Calculated properties

With PBE+U, we obtain for hexagonal GaCrMg₂O₅ (P6₃/mmc) a volume per atom of 11.3 Å³ per atom. Calculations on monoclinic hafnium orthosilicate (C2/c) with MACE-MPA-0+D3(BJ) (machine-learned potential) yield a volume per atom of 18.5 Å³ per atom. Experiment gives HfSiO4 (I41/amd) a volume of 10.73 Å³/atom (diffraction). Calculations on β-gallium(II) selenide (P6₃/mmc) (under 1 GPa pressure) with PBE+D3(BJ) yield a volume per atom of 23.8 Å³ per atom. Experimentally, GaSe (P63/mmc) at ambient pressure has a volume of 24.13 Å³/atom (diffraction). With PBEsol, we obtain for orthorhombic SnPbPF (Amm2) (under 2 GPa pressure) a volume per atom of 21.3 Å³ per atom. Calculations on PbF2 (Fm-3m) (+1.5% biaxial strain in the (111) plane) with PBEsol yield a volume per atom of 17.3 Å³ per atom. Experimentally, unstrained PbF2 (Fm-3m) has a volume of 17.38 Å³/atom (diffraction). Calculations on rhombohedral ordered Mg₀.₅Cd₀.₅Se (R3m) (ε_biax = +1% in the (101̄0) plane) with PET-MAD-S 1.6 (machine-learned potential) yield a volume per atom of 27.8 Å³ per atom. Calculations on monoclinic zirconium oxide (P2₁/c) (ε_biax = -1.5% in the (001) plane) with PBEsol yield a volume per atom of 11.5 Å³ per atom. In experiments on unstrained ZrO2 (P21/c), the volume is 11.73 Å³/atom (298 K, diffraction). Calculations on WMoCo6 (P-6m2) (+1.5% uniaxial strain along [11-20]) with EAM (force field) yield a volume per atom of 12.2 Å³ per atom. Calculations on MnBr2 (C2/m) (-0.8% biaxial strain in the (001) plane) with r2SCAN+rVV10 yield a volume per atom of 26.3 Å³ per atom. Calculations on kochkarite (Bi₄PbTe₇) (ε_[112̄0] = +2.4%, uniaxial) with PBE+D3(BJ) yield a volume per atom of 33.9 Å³ per atom. With WC, we obtain for cubic molybdenum (Im3̄m) a volume per atom of 15.4 Å³ per atom. In experiments on it, the volume is 15.58 Å³/atom (diffraction). Calculations on orthorhombic WZrC₂ (Pmm2) with revTPSS yield a volume per atom of 11.7 Å³ per atom.